DFT results

| formula | symmetry | theory | remark | result | measured |
|---|---|---|---|---|---|
| BaRuO4 | I41/a | r2SCAN+rVV10 | - | calculated density 5.11 g cm⁻³; energy relative to the most stable decomposition products 30 meV/atom; cohesive energy E_c 5.22 eV atom⁻¹ | - |
| Rb2Pt3Se4 | Fmmm | PBEsol, quasi-harmonic to first order | - | average linear thermal expansion coefficient at 300 K (PBEsol) 23.9 ppm/°C; PBEsol Grüneisen parameter γ at 300 K 0.86; PBEsol thermal pressure coefficient at 300 K 1.27 MPa/K | - |
| Zn(OH)2 | P21 | r2SCAN+rVV10 | - | average volume per atom 8.4 Å3/atom | Zn(OH)2 (P212121): volume = 10.72 Å³/atom (298 K, diffraction) |
| RbNdSe2 | R-3m | HSE | 4f levels left out | computed smallest valence-to-conduction band separation at the same k-point 3.22 eV | - |
| KCr5Te4Se4 | C2/m | r²SCAN | - | net magnetization 0.00 μB per atom | - |
| cubic K3Sb | Fm-3m | r²SCAN | - | net magnetization 0.00 μB per atom | - |
| ordered Na0.5Li1.5PtBi | I-42d | r²SCAN | - | ΔH_f -0.49 eV atom⁻¹ | - |
| FeO(OH) | Pca21 | r2SCAN+U | - | bulk modulus B 172 GPa | FeO(OH) (goethite, Pnma): bulk modulus = 129 GPa (powder, 298 K, synchrotron XRD) |